First-principles data

Cs3Cu2Br5 (Cmcm, no. 63) was studied in hybrid DFT (HSE06), where its theoretical direct gap Eg^dir equals 3.59 eV.
As measured, CaSiN2 (Pbca) has an optical gap of 4.5 eV (at an unstated temperature, by diffuse reflectance). Within hybrid DFT (HSE06), CaSiN2 (I-42d) is found to have a theoretical direct gap Eg^dir of 5.58 eV.
Within hybrid DFT (HSE06), Sr2LuPaO6 (P2_1/c, no. 14) is found to have a theoretical direct gap Eg^dir of 5.45 eV.
Within DFT (r2SCAN), NaMgAlF6 (P2_1, no. 4) is found to have a theoretical direct gap Eg^dir of 8.27 eV.
Within hybrid DFT (HSE06), MgZrF6 (Imma, no. 74) is found to have a theoretical direct gap Eg^dir of 7.10 eV.
In experiments on CaF2 (Fm-3m), the smallest direct gap is 12.1 eV (far-UV reflectance). Within DFT (PBE), CaF2 (P6_3/mmc, no. 194) is found to have a theoretical direct gap Eg^dir of 5.90 eV.
Within DFT (PBE), KNaSiF6 (P4_2/mmc, no. 131) is found to have a theoretical direct gap Eg^dir of 7.07 eV.
SrMgHf2O6 (R3, no. 146) was studied in PBE0, where its theoretical direct gap Eg^dir equals 7.03 eV, its theoretical density equals 7.37 g/cm3 and its E_compound − E_competing phases equals 82 meV per atom.
HP3-SiS2 was studied in hybrid DFT (HSE06), where its theoretical direct gap Eg^dir equals 4.04 eV.
Ca3LuSb3 (R3c, no. 161) was studied in hybrid DFT (HSE06), where its theoretical direct gap Eg^dir equals 1.25 eV.
Within hybrid DFT (HSE06), K2ZnSnSe4 (I-42m, no. 121) is found to have a theoretical direct gap Eg^dir of 2.85 eV.
Within r²SCAN+D4, SiH2Br2 (Aea2, no. 41) is found to have a theoretical direct gap Eg^dir of 5.06 eV.
Within HSEsol, BaHgO2 (Pnnm) is found to have a theoretical direct gap Eg^dir of 4.36 eV, a theoretical density of 7.54 g/cm3 and an E_compound − E_competing phases of 68 meV per atom.
Rb2VOF4 (P4mm) was studied in hybrid DFT (HSE06), where its theoretical direct gap Eg^dir equals 3.59 eV.
Experiment gives V2O5 (Pmmn) a smallest direct gap of 2.3 eV (powder, diffuse reflectance). V2O5 (Cmcm, no. 63) was studied in r²SCAN+rVV10, where its theoretical direct gap Eg^dir equals 2.50 eV.
Within r²SCANh, Li2YScO4 (I-4m2, no. 119) is found to have a theoretical direct gap Eg^dir of 5.78 eV and a theoretical density of 3.86 g/cm3.
LiAlS2 (R-3m, no. 166) was studied in hybrid DFT (HSE06), where its theoretical direct gap Eg^dir equals 4.06 eV.
Within hybrid DFT (HSE06), HeLiBr (P63mc) is found to have a theoretical direct gap Eg^dir of 7.48 eV.
Experimentally, HgIBr (alloy, Cmc21) has a band gap of 2.7 eV (approximate absorption edge from UV-vis diffuse reflectance). HgIBr (Cmc21) was studied in optB86b-vdW, where its theoretical direct gap Eg^dir equals 1.88 eV.
Within hybrid DFT (HSE06), NaSeO3 (P2_1/m, no. 11) is found to have a theoretical direct gap Eg^dir of 5.56 eV.
Cs2AgSb (Cmcm) was studied in hybrid DFT (HSE06), where its theoretical direct gap Eg^dir equals 1.79 eV.
Within HSEsol, LuYN2 (R-3m, no. 166) is found to have a theoretical direct gap Eg^dir of 1.43 eV, a theoretical density of 8.85 g/cm3 and an E_compound − E_competing phases of 6 meV per atom.
ScB2CO6 (P-1, no. 2) was studied in hybrid DFT (HSE06), where its theoretical direct gap Eg^dir equals 4.88 eV.
Within DFT (PBE), MnCrF5 (C2/c, no. 15) is found to have a theoretical direct gap Eg^dir of 1.38 eV.